Simulation summary

Task: estimate the AM05 result for WGeSi [I4mm].
Answer: density of states within about 0.4 eV of the Fermi level 0.191 states/eV per atom

Task: estimate the PBE result for the (11-20) facet of rhombohedral Al2O3 (aluminum(III) oxide) [#160] (6.1 Å film).
Answer: surface energy 1.01 J/m²
Measurements on Al2O3 (phase not stated) find a mean surface energy of 0.905 J/m² (polycrystal).

Q: What does PBE give for monoclinic ordered MnSi0.5Ge0.5 [#4]?
A: The density of states within about 0.2 eV of the Fermi level is 0.700 states/eV per atom, the spin polarisation near the Fermi level is -40.69 % and the largest spin moment on one atom is 1.170 μB.

Task: estimate the PBEsol result for the (110) facet of tetragonal Mn2CoNi [#123] (4.0 Å film) (remark: doubtful).
Answer: density of states within about 0.2 eV of the Fermi level 1.382 states/eV per atom and spin polarisation near the Fermi level 14.84 %

Q: What does r2SCAN give for the (100) surface of PtCu2 [I4/mmm] (6.9 Å film)?
A: The density of states within about 0.2 eV of the Fermi level is 0.427 states/eV per atom.

Q: What does PW91 give for tetragonal LiTiO2 [#141]?
A: The density of states within about 0.4 eV of the Fermi level is 0.317 states/eV per atom.

Q: What does PBE give for Ni3Fe [I4/mmm]?
A: The density of states within about 0.4 eV of the Fermi level is 0.921 states/eV per atom, the spin polarisation near the Fermi level is -57.72 % and the largest spin moment on one atom is 2.841 μB.
In experiments on Ni3Fe (Pm-3m), the ordered moment is 2.97 μB (for Fe, neutron diffraction).

Q: What does PBE give for monoclinic MgZnCdO3 [#8] (remark: doubtful: it includes the strain energy of another functional's geometry)?
A: The energy of mixing from MgZn2O3 and MgCd2O3 in the Cm structure is 6.527 meV/atom.

Task: estimate the PBE+D3(BJ) result for 3R-TaS2 [R3m].
Answer: lattice constant a 3.300 Å, lattice constant c 17.84 Å, density 7.253 g/cm³, mean distance to the nearest neighbour 2.468 Å and mean spacing of the layers 5.948 Å
In experiments on it, a = 3.32, c = 17.94 Å (3-layer polytype, powder X-ray diffraction). In experiments on TaS2 (hexagonal), the density is 6.86 g/cm³ (298 K).

Q: What does PBE give for the (11-20) surface of AgGaSbCl [R3m] (4.4 Å film)?
A: The calculated band gap is 2.05 eV.

Q: What does PBE give for the (110) surface of Ti [Fm-3m] (5.7 Å film)?
A: The density of states within about 0.2 eV of the Fermi level is 1.802 states/eV per atom.

Task: estimate the r2SCAN+rVV10 result for willemite-II trisilicon tetranitride (remark: doubtful: it includes the strain energy of another functional's geometry).
Answer: formation energy -1.30 eV per atom
Experiment gives Si3N4 (β, P63) a formation enthalpy of -852 kJ/mol.

Task: estimate the PBE result for Cu on the Ni site (Cu_Ni) in cubic perovskite potassium trifluoronickelate [#221] (1 in 6).
Answer: net spin moment of the cell 1 μB and largest spin moment on one atom 1.529 μB

Q: What does RPBE give for Bi on the Se site (Bi_Se) (site 1 of 4) in trigonal ordered W0.5Mo0.5SeTe [#156] (1 in 16) (remark: doubtful: the moment doesn't fit the electron count, so bands are partly filled on this k-mesh)?
A: The net spin moment of the cell is 0.619 μB and the largest spin moment on one atom is 0.157 μB.

Task: estimate the PBEsol result for beta-trigermanium tetranitride.
Answer: volume 12.4 Å³ per atom

Q: What does r2SCAN+rVV10 give for ilmenite-type calcium metastannate?
A: The mean electron effective mass is 0.38 electron masses.

Q: What does HSE06@PBE give for Zn2SnGeO6 [R3]?
A: The calculated band gap is 2.94 eV.

Task: estimate the HSE06 result for the (001) facet of orthorhombic CaMgSi (calcium magnesium silicide) [#62] (12.4 Å film) (remark: doubtful: the step to a band edge, which was taken from another method's bands, may not hold here).
Answer: calculated band gap 0.48 eV
As measured, bulk CaMgSi (Pnma) has a band gap of 0.26 eV (photoemission).

Task: estimate the PBEsol result for the (110) facet of tetragonal W4Mo3 [#139] (11.1 Å film).
Answer: surface energy 3.43 J/m²

Q: What does SevenNet-l3i5 (machine-learned potential) give for orthorhombic La2Cu2Cd [#65] (remark: without LO-TO splitting)?
A: The highest zone-center phonon frequency is 165 cm⁻¹.

Q: What does r2SCAN+D3(BJ) give for a sheet of Sn2PtSSe5 [Cm] (2 layers)?
A: The mean distance to the nearest neighbour is 2.505 Å, the height between the outermost atoms is 9.117 Å and the mean spacing of the layers is 6.107 Å.

Task: estimate the HSE06@PBE result for the (11-20) facet of trigonal Na2PtC2 [#164] (4.5 Å film).
Answer: calculated smallest direct gap 1.563 eV

Task: estimate the PBE result for As substituting for Te (4-fold site) in B2Te5 [I4/m] (1 in 20).
Answer: lattice constant a 7.897 Å, lattice constant c 6.153 Å, mean distance from the doped site to its 4 nearest neighbours 2.936 Å and change in volume per atom -2.402 %

Q: What does PBE give for a film, in (0001) orientation, of Cu3Sn (about 9 Å thick, with Au for the outermost Sn)?
A: The work function is 4.76 eV.